Q: What does AM05 give for intermetallic CaCd4La (F-43m, No. 216) (remark: doubtful: it includes the strain energy of another functional's geometry)?
A: The enthalpy of formation is -0.3 eV atom⁻¹.

Task: estimate the CHGNet 0.3.0 (machine-learned potential) result for hexagonal CdS (remark: without LO-TO splitting).
Answer: maximum zone-center phonon frequency (no LO-TO splitting) 240 cm-1
Measurements on CdS (F-43m) find a highest zone-centre phonon of 246 cm⁻¹ (film, 4.1 nm, 100 K, in situ resonant Raman).

Task: estimate the DFT-PBE result for the barium calcium molybdenum oxide Ba2CaMoO6 (Fm-3m, No. 225).
Answer: isotropic Poisson ratio (VRH) 0.271, polycrystalline longitudinal sound velocity 5.865 km/s, polycrystalline transverse sound velocity 3.290 km/s and Debye temperature derived from elastic moduli 440.7 K

Q: What does DFT-PBEsol give for intermetallic AgIn2Sn2 (I4/mmm, No. 139) (+1% [110] uniaxial strain)?
A: The cell volume per atom is 24 Å^3/atom.

Task: estimate the DFT-PBEsol result for intermetallic AuCu3Sn4 (P2/m, No. 10) (+3% [100] uniaxial strain).
Answer: E_strained − E_unstrained 6.365 meV/atom and uniaxial stress (tension positive) 3.590 GPa

Q: What does BLYP give for intermetallic WRu2Al (Fm-3m, No. 225)?
A: The density of states within about 0.2 eV of the Fermi energy is 1.113 states/eV per atom and the mean magnitude of the group velocity on the Fermi surface is 2.282 10⁵ m/s.

Q: What does DFT (r2SCAN) give for K2HF (P4/mmm, No. 123)?
A: The cell volume per atom is 20 Å^3/atom.

Q: What does DFT-PBEsol give for RbSn2P3O12 (R-3, No. 148) (+1.6% [0001] uniaxial strain)?
A: The cell volume per atom is 14 Å^3/atom.
In experiments on unstrained RbSn2P3O12 (R-3), the volume is 13.39 Å³/atom (293 K, diffraction).

Q: What does CHGNet 0.3.0 (machine-learned potential) give for the indium molybdenum oxide In2MoO6 (P42/mnm, No. 136)?
A: The lowest Γ-point phonon frequency excluding acoustic modes (imaginary reported as negative) is 42.90 cm-1.

Q: What does DFT-PBEsol give for the lithium tantalum oxide LiTaO3 (R-3c, No. 167) (under 4 GPa) (remark: doubtful)?
A: The effective mass of electrons is 0.64 m_0.

Q: What does DFT (r2SCAN) give for the titanium vanadium nitride Ti4V3N7 (C2/m, No. 12) (+1% [100] uniaxial strain)?
A: The largest N–ligand distance in the first coordination shell is 2.189 Å and the mean transverse normal strain is -0.271 %.

Task: estimate the optB86b-vdW result for L21 Ni2MnIn ((001) plane strained biaxially by -1.6%).
Answer: density of states within about 0.2 eV of the Fermi energy 0.706 states/eV per atom, mean magnitude of the group velocity on the Fermi surface 4.387 10⁵ m/s, spin polarisation of the electronic states near the Fermi level -35.34 % and largest atomic spin magnetic moment 3.506 Bohr magnetons
When unstrained Ni2MnIn (Fm-3m) is measured, the ordered moment is 3.7 μB (for Mn, 15 K, XMCD).

Task: estimate the MACE-MPA-0 (machine-learned potential) result for MnAuSb (F-43m) (remark: not the ground state).
Answer: cell volume per atom 23 Å^3/atom
Measurements on MnAuSb (F-43m) find a volume of 21.58 Å³/atom (diffraction).

Q: What does SevenNet-l3i5 (machine-learned potential) give for MgHg2S2Se (P3m1, No. 156)?
A: The isotropic shear modulus μ (Hill approximation) is 14.83 GPa, the Hill-averaged Young's modulus is 40.13 GPa, the C11 is 69.84 GPa, the C12 is 36.32 GPa, the C13 is 31.06 GPa and the C33 is 73.24 GPa.

Task: estimate the DFT-PBEsol result for the tin gallium oxide SnGa2O4 (Ama2, No. 40) ([001], [100] shear strain component = +2.25%).
Answer: E_strained − E_unstrained 0.792 meV/atom and shear stress τ 0.768 GPa

Q: What does DFT-PBE give for SrCaTiZrO6 (F-43m, No. 216)?
A: The calculated E_gap is 2.4 eV.